At the HSE06 hybrid DFT level, lead yttrium niobium oxide (Pb2YNbO6) (C2/m) (biaxially strained by +2.4% in the (001) plane) shows an atomic volume of 14.6 Å³ per atom.

At the TASK level, hexachlorobenzene (C6Cl6) (remark: doubtful) shows an electron effective mass of 5.23 m0.

At the MS0 level, MnGeSe4 (C2/m) (lattice fixed to that of MnGeS4) shows a DOS near E_F (about ±0.2 eV) of 0.227 states/eV per atom, a spin polarization around the Fermi energy of 1.28 % and a largest local spin magnetic moment μ_spin of 2.841 μ_B.

According to HSE06 hybrid DFT, scandium iron selenide (Sc6FeSe2) (P-62m) (remark: doubtful: it includes the strain energy of another functional's geometry) has an E_f of -0.65 eV atom⁻¹.

According to HSE06 hybrid DFT, intermetallic La2DyAg (I4/mmm) has a DOS near E_F (about ±0.2 eV) of 0.915 states/eV per atom, a spin polarization around the Fermi energy of 3.98 % and a largest local spin magnetic moment μ_spin of 5.175 μ_B.

According to r2SCAN meta-GGA, tantalum carbide (Ta4C5) (I4/m) has a DOS near E_F (about ±0.2 eV) of 0.339 states/eV per atom.

According to DFT (PBEsol), scandium indium yttrium arsenide (Sc4InY2As7) (R-3m) (under 4.5 GPa pressure) has an atomic volume of 20.4 Å³ per atom.

According to r2SCAN meta-GGA, CsHgNO3Cl2 (P63/mmc) (ε_biax = +1% in the (10-10) plane, all other strains zero) has an electron effective mass of 1.08 m0.

According to rVV10, C18H12N4 (P-1) (under 1 GPa pressure) has a theoretical band-gap energy of 1.32 eV.

According to r2SCAN meta-GGA, indium manganese vanadium fluoride (InMnVF6) (P312) (under uniaxial strain of -2.4% in the [11-20] direction) has a mean strain normal to the load axis of 1.676 %.

According to DFT-LDA, SnTl2GeP4 (Fmm2) (remark: doubtful: it includes the strain energy of another functional's geometry) has an E_f of 0.19 eV atom⁻¹.

According to HSE06 hybrid DFT, barium bismuth oxide (Ba5Bi2O2) (P4/mmm) (remark: doubtful: it includes the strain energy of another functional's geometry) has an E_f of -1.80 eV atom⁻¹.

At the LAK level, TeAsI (Cm) (Pm site ordering, fraction of unlike pairs = 50%) (remark: doubtful: it includes the strain energy of another functional's geometry) shows an energy per atom referenced to the P21/m atomic arrangement of 20.89 meV per atom.

At the r2SCAN meta-GGA level, Ag4Al (R-3m) shows an E_f of -0.01 eV atom⁻¹.

At the r2SCAN meta-GGA level, Na2SiAsP (Ima2) shows an E_f of -0.50 eV atom⁻¹.

At the PET-OMat-S (machine-learned potential) level, Li4SiGeS6 (P1) shows an atomic volume of 20.3 Å³ per atom.

According to rev-vdW-DF2, NaSr2Pb2B3N6 (Fmmm) has an E_f of -0.73 eV atom⁻¹.

At the PET-OMAD-S (machine-learned potential) level, Sb3S4 (P63/m) shows an elastic stiffness constant C44 of 22.66 GPa, a polycrystalline Poisson's ratio ν (Hill average) of 0.308, a longitudinal sound velocity v_l (polycrystalline) of 3.465 km s⁻¹, an aggregate shear-wave velocity V_S of 1.825 km s⁻¹ and a Debye temperature (elastic) of 211.5 K.

According to PET-OMat-S (machine-learned potential), intermetallic VPdGa (P63/mmc) (remark: not the ground state; without LO-TO splitting) has a top zone-centre optical mode of 226 1/cm.

At the vdW-DF3-opt2 level, Ba2ZnWO6 (Fm-3m) shows an atomic volume of 13.5 Å³ per atom. Experiment gives it a volume of 13.37 Å³/atom (diffraction).

At the DFT (PBEsol) level, MnS (P42/mnm) (at 5 GPa) shows a magnetization M of 0.00 μB per atom.

According to OFR2, CaCu4SbAs (Cmmm) (at 12 GPa) has a reflectance (589 nm) of 53.12 %, a real refractive index (589 nm) of 3.563, an imaginary part of the refractive index at 589 nm of 3.095, a real refractive index (193 nm) of 1.594 and an imaginary part of the refractive index at 193 nm of 1.950.

According to MACE-MPA-0 (machine-learned potential), AlIn3Ge4O14 (R-3m) has an atomic volume of 10.6 Å³ per atom.

At the r2SCAN meta-GGA level, intermetallic PtTi (P213) shows an E_f of -0.87 eV atom⁻¹.

According to N12, rubidium chromium selenide (Rb3CrSe4) (I-43m) has an atomic volume of 34.6 Å³ per atom.

At the r2SCAN+SOC level, C10H10I2N2Pd (C2/m) shows a theoretical E_g^dir of 1.893 eV.

At the DFT (PBEsol) level, SrPbTeO6 (P312) shows an atomic volume of 15.3 Å³ per atom.

According to r2SCAN meta-GGA, hafnium zirconium nitride (Hf3Zr2N5) (C2/m) has an atomic volume of 11.7 Å³ per atom.

At the vdW-DF-C09 level, scandium titanium zinc nitride (Sc2TiZnN) (P4/mmm) (under uniaxial strain of -4.5% in the [001] direction) shows a DOS near E_F (about ±0.2 eV) of 0.695 states/eV per atom.

According to HSE06 hybrid DFT, rutile tin dioxide (applied [110]–[001] shear of +2.25%) (remark: doubtful: two programs disagree under PBEsol) has a theoretical E_g^dir of 2.897 eV. In the lab, unstrained SnO2 (rutile, P42/mnm) shows a band gap of 3.7 eV.

According to r2SCAN+D3(BJ), C2HgN2 (I-42d) (under 2 GPa pressure) has a theoretical E_g^dir of 5.054 eV.

At the DFT (PBEsol) level, Nb2Co3Zn2 (R-3m) (spins alternating (10-10) planes) shows a DOS near E_F (about ±0.4 eV) of 0.623 states/eV per atom, a largest local spin magnetic moment μ_spin of 0.551 μ_B and a ΔE vs. the FM-initialized calculation of 10.93 meV per Co atom.